First-principles data

When FeTiO3(OH) [Pc] is calculated with r2SCAN+U, the ρ is 4.34 g/cm^3 and the energy relative to competing phases is 35 meV per atom.
When NaAgHgO₂ [Cc, No. 9] is calculated with HSE06, the calculated band gap Eg is 1.39 eV.
When ClOF₃ [Cm, No. 8] is calculated with r2SCAN, the ρ is 2.39 g/cm^3, the energy relative to competing phases is 29 meV per atom and the atomization energy per atom is 1.87 eV per atom.
When Mg₃Fe₉Cr₄O₂₄ [P1, No. 1] is calculated with r2SCAN, the calculated band gap Eg is 0.12 eV.
We ran r2SCAN+U on MgVF6 [P-1] and found that its calculated direct gap Eg^dir is 1.42 eV.
When TlAuTe [P4/nmm, No. 129] is calculated with r2SCAN, the volume per atom is 29.5 Å3/atom.
When Mn4FeCo7Si4 [Pmm2] is calculated with r2SCAN, the ρ is 7.52 g/cm^3, the energy relative to competing phases is 19 meV per atom, the atomization energy per atom is 4.78 eV per atom and the total density of states (TDOS) at EF is 0.25 per eV per atom.
When Na₂CrSe₂ [Cmcm, No. 63] is calculated with PBE, the ΔEf is -0.74 eV per atom.
We ran r2SCAN+rVV10 on CuZnI₃ [C222₁, No. 20] and found that its ρ is 5.30 g/cm^3, its energy relative to competing phases is 4 meV per atom and its atomization energy per atom is 2.51 eV per atom.
When ordered CuI₀.₂₅Br₀.₇₅ [Amm2, No. 38] is calculated with r2SCAN+rVV10, the calculated band gap Eg is 1.15 eV.
We ran r2SCAN on Na₃Au₃Sb₂ [R-3m, No. 166] and found that its ρ is 7.46 g/cm^3, its atomization energy per atom is 2.76 eV per atom and its total density of states (TDOS) at EF is 0.01 per eV per atom.
When Ni₃TeO₆ [R3, No. 146] is calculated with HSE06, the HSE06 band gap reduction on ferromagnetic spin alignment is 0.33 eV and the HSE06 band gap in the ferromagnetic state is 3.04 eV.
We ran r2SCAN+U on CoTiAs2O6 [P21/c] and found that its volume per atom is 11.1 Å3/atom.
We ran r2SCAN+U on InCrO₃ [R3c, No. 161] and found that its ΔEf is -2.11 eV per atom.
Measurements on NaPr2IrO6 (P21/c) find a volume of 13.03 Å³/atom (diffraction). When double perovskite NaPr₂IrO₆ is calculated with r2SCAN, the volume per atom is 13.2 Å3/atom.
When Ca3CdPb2 [P-3m1] is calculated with PBE, the total magnetic moment per atom is 0.00 μB per atom.
When KBF2(OH)2 [P212121] is calculated with r2SCAN+rVV10, the energy relative to competing phases is 18 meV per atom.
We ran r2SCAN+U on LiMnBO₃ [Cc, No. 9] and found that its ρ is 3.23 g/cm^3 and its energy relative to competing phases is 51 meV per atom.
We ran r2SCAN with independent particles and HSE06's gap on Hg2CdO2 [C2/m] (gap: HSE06, wavelength: 589, thickness: 500) and found that its ε∞ (IPA) is 7.24.
Measurements on Fe2CoGa (Fm-3m) find a volume of 11.99 Å³/atom (diffraction). When inverse Heusler Fe₂CoGa is calculated with r2SCAN, the volume per atom is 11.8 Å3/atom.
When Li₃OF [Cmcm, No. 63] is calculated with r2SCAN, the ΔEf is -2.35 eV per atom.
When MnS₂O₇ [C2, No. 5] is calculated with r2SCAN+U, the total magnetic moment per atom is 0.00 μB per atom.
When Lu2Ni6B [Fm-3m] is calculated with PBE, the calculated band gap Eg is 0.00 eV.
When LiMnSi [P4/nmm] is calculated with r2SCAN (remark: the magnetic order is undecided), the largest site-resolved magnetic moment is 2.51 μ_B, the μ_0M_s is 0.00 T, the absolute DOS spin polarization at EF is 0.0 % and the energy change from FM to the most stable non-FM ordering is -3 meV per magnetic atom.
When Li4HfGeN4 [P21/m] is calculated with r2SCAN, the calculated direct gap Eg^dir is 2.69 eV.
When MgThF₆ [Fm-3m, No. 225] is calculated with PBE0, the volume per atom is 18.8 Å3/atom.
We ran r2SCAN+rVV10 on MnTh2S5 [C2/c] and found that its ρ is 6.46 g/cm^3, its energy relative to competing phases is 1 meV per atom and its atomization energy per atom is 5.96 eV per atom.
When In₂WO₆ [P4₂/mnm, No. 136] is calculated with r2SCAN, the ΔEf is -2.03 eV per atom.
We ran r2SCAN on LiV₂Br₂Cl₄ [Pnn2, No. 34] and found that its ρ is 3.46 g/cm^3, its energy relative to competing phases is 39 meV per atom, its atomization energy per atom is 3.67 eV per atom and its total density of states (TDOS) at EF is 0.35 per eV per atom.
We ran r2SCAN+D4 on Cl2O4 [P21/m] and found that its ρ is 2.25 g/cm^3 and its energy relative to competing phases is 241 meV per atom.
We ran r2SCAN+rVV10 on Cs5I4Br [I4/m] and found that its ρ is 3.81 g/cm^3 and its atomization energy per atom is 2.93 eV per atom.
We ran r2SCAN+rVV10 on LiTiP2S6 [C2] and found that its total magnetic moment per atom is 0.00 μB per atom.